compound	space group	system	method	remark	result	experiment
corundum-type Mg₄Nb₂O₉	-	-	RPBE	-	high-frequency dielectric constant 4.01	-
monazite-type SrSeO₄	-	-	DFT (PBE)	-	mean atomic volume 15.3 Å³/atom	volume = 14.52 Å³/atom (diffraction)
Tl	P63/mmc	-	DFT-LDA	-	a 3.407 angstrom; length of lattice vector c 5.422 angstrom	a = 3.456, c = 5.531 Å (alpha, hcp, 293 K)
crednerite CuMnO₂	-	-	revTPSS	-	mean atomic volume 11.4 Å³/atom	volume = 11.38 Å³/atom (diffraction)
delafossite CuGaO₂	-	-	DFT (PBE)	without LO-TO splitting	highest-frequency Γ mode without LO–TO splitting 676 cm-1	highest zone-centre phonon = 729 cm⁻¹ (rhombohedral delafossite, Raman spectroscopy)
LiCu3TiS4	P-43m	-	r2SCAN0	-	calculated direct gap Eg^dir 3.94 eV	-
Ruddlesden–Popper Sr3Ti2O7	I4/mmm	-	HSE06+D3	-	calculated band-gap energy 3.53 eV	band gap = 3.2 eV (layered perovskite)
spessartine garnet Mn₃Al₂Si₃O₁₂	-	-	AM05	in its own antiferromagnetic order	magnetic moment 0.00 Bohr magnetons per atom	-
MnWO₄	P2/c, no. 13	-	hybrid DFT (HSE06)	-	high-frequency dielectric constant 4.60	electronic permittivity = 6.25 (monoclinic wolframite-type, single crystal, along c, 10 K, polarized infrared reflectivity)
Ca₃Fe₂Si₃O₁₂	Ia3̄d, no. 230	-	HSEsol	-	E_form -2.88 eV per atom	formation enthalpy = -5775 kJ/mol (andradite, 298 K)
FeCr2O4	Fd-3m	-	DFT (PBEsol)	-	mean atomic volume 10.1 Å³/atom	volume = 10.50 Å³/atom (diffraction)
double perovskite Cs₂NaFeCl₆	-	at the r2SCAN+U+rVV10 geometry	r2SCAN0	-	calculated direct gap Eg^dir 4.34 eV	band gap = 2.48 eV (cubic ordered double perovskite, single crystal, 90 K, optical absorption)
Cs2KMnF6	Fm-3m	-	DFT (PBEsol)	-	mean atomic volume 18.2 Å³/atom	-
ZrSnS₃	Pnma, no. 62	-	MS2	without LO-TO splitting	highest-frequency Γ mode without LO–TO splitting 338 cm-1	highest zone-centre phonon = 331.5 cm⁻¹ (single crystal, 5 K, Raman)
YCu₂	Imma, no. 74	-	HSEsol	-	E_form -0.23 eV per atom	-
chalcopyrite CuAlS₂	I4̄2d, no. 122	-	SCAN	-	elastic stiffness constant C33 126 GPa; elastic stiffness constant C44 54.1 GPa; elastic stiffness constant C66 53.3 GPa	-
Mg2Pb	Fm-3m	-	DFT (PBEsol)	-	mean atomic volume 26.6 Å³/atom	volume = 26.38 Å³/atom (293 K, diffraction)
Heusler Ni₂VSn	-	-	BEEF-vdW	-	m_spin(V) 1.36 μB	-
Sr(NO₃)₂	Pa3̄, no. 205	-	DFT (PBEsol)	-	a 7.749 angstrom	a = 7.781 Å (293 K, diffraction)
Ni3P	I-4	-	PBE0	-	a 8.837 angstrom; length of lattice vector c 4.315 angstrom	a = 8.954, c = 4.386 Å (tI32)
monoclinic NiP₂	C2/c, no. 15	geometry optimized with r2SCAN	r2SCAN0	-	calculated band-gap energy 1.85 eV	optical gap = 0.73 eV (300 K, direct)
cubic Sc2O3	Ia-3	-	r2SCAN+rVV10	-	a 9.814 angstrom	a = 9.854 Å (diffraction)
CoS2	Pa-3	-	PBE+U	-	m_spin(Co) 1.24 μB	ordered moment = 0.85 μB (for Co, neutron diffraction)
pyrite-type PtSb₂	-	-	r2SCANh	-	K0 124 GPa	-